ordered Sn0.25Si0.75O2 [P3]; RPBE (remark: doubtful); directionally averaged hole effective mass (harmonic mean) 2.286 mₑ
Zn2SSe [P3m1]; HSE06@PBE; computed Eg 2.78 eV
Sc2Ge2Te5 [P-3m1]; GW (G0W0@PBE); computed minimum direct energy gap 1.048 eV
ordered WS1.5Se0.5 [P3m1], +2.4% biaxial strain in the (0001) plane; PBE0@PBE; computed Eg 1.66 eV
VSi2 [P6222], on the lattice of TaSi2; DFT-LDA; mean NN distance 2.563 Å; average nearest-neighbor distance at the 10-coordinate V site 2.676 Å
Sr3NiRhO6 [R-3c]; PBE+U; cell volume per atom 13.7 Å³ per atom
GaAlPBi [Pmm2], on the lattice of GaAlAsBi; DFT (PBE); computed Eg 0.00 eV
Na2Li4MnO5 [I4mm]; PBE+U; cell length a 7.337 Å; lattice parameter c 4.883 Å
Pb2Si3C3Sn2 [R3m]; r2SCAN meta-GGA (remark: doubtful: it includes the strain energy of another functional's geometry); ΔHf 0.37 eV per atom
SmSbTe [P4/nmm]; PET-OMat-S (machine-learned potential); cell volume per atom 29.4 Å³ per atom
Rb2MnTe2 [Ibam], at 4 GPa; DFT (PBEsol); d_max from Te to its first coordination shell 2.658 Å; volume change -14.01 %
CSi7 [R3], -0.8% biaxial strain in the (0001) plane; GFN1-xTB (tight binding); electronic DOS in a window of about ±0.2 eV centered on the Fermi energy 0.154 states/eV per atom; E_strain 1.228 meV per atom; average of the two in-plane principal stresses (tension taken as positive) -1.375 GPa
Ta3Mg intermetallic [Pm-3n]; r2SCAN meta-GGA; cell volume per atom 18.2 Å³ per atom
FeCoPdNi [Pmmm]; PET-OMat-S (machine-learned potential); frequency of the lowest Γ-point optical mode (negative values denote imaginary frequencies) 136.8 cm⁻¹
tungsten oxide W3O8 [Cmmm]; DFT (PBE); cell length a 6.544 Å; b 10.29 Å; lattice parameter c 3.812 Å; volumetric mass density 8.791 g/cm^3; mean NN distance 1.921 Å; shortest W–neighbor distance in the first coordination shell 1.902 Å
rutile stannic oxide [P42/mnm], +1.6% biaxial strain in the (001) plane, other dimensions held; rigid-ion Morse (force field); E_strain 8.920 meV per atom; average of the two in-plane principal stresses (tension taken as positive) 7.165 GPa
niobium tungsten silicide NbWSi4 [Amm2], +0.75% biaxial strain in the (010) plane; PET-OMat-S (machine-learned potential); E_strain 1.424 meV per atom; average of the two in-plane principal stresses (tension taken as positive) 2.114 GPa
titanium ruthenium iridium oxide TiRuIr2O8 [Pmmm]; DFT (PBEsol); electronic DOS in a window of about ±0.4 eV centered on the Fermi energy 0.528 states/eV per atom
magnesium metastannate [Pm-3m]; DFT (PBEsol); cell volume per atom 13.1 Å³ per atom
ordered MoSe0.5Te1.5 [P21/m], +3.38% shear strain between [001] and [010]; rev-vdW-DF2; electronic DOS in a window of about ±0.4 eV centered on the Fermi energy 0.367 states/eV per atom; E_strain 1.681 meV per atom; σ_shear 0.636 GPa
TaWCo6 intermetallic [P4/mmm], -2.4% biaxial strain in the (001) plane; EAM (force field); cell volume per atom 12.2 Å³ per atom
MnInO3 [R3m]; DFT (PBEsol) (remark: not the ground state); electronic DOS in a window of about ±0.2 eV centered on the Fermi energy 0.171 states/eV per atom; spin polarization P close to the Fermi level -11.88 %; highest spin magnetic moment among all atomic sites 3.381 Bohr magnetons; vs observed: MnInO3 (P63cm): ordered moment = 3.25 μB (for Mn, at 1.5 K, by neutron diffraction, on a powder)
AlGaNAs [Cm], Cm order with 56% unlike pairs; PET-OMAD-S (machine-learned potential); energy difference ΔE with respect to the Cm arrangement having 67% dissimilar-atom pairs -25.80 meV per atom
Hf3Ge3N8 [C2]; AM05; computed minimum direct energy gap 1.785 eV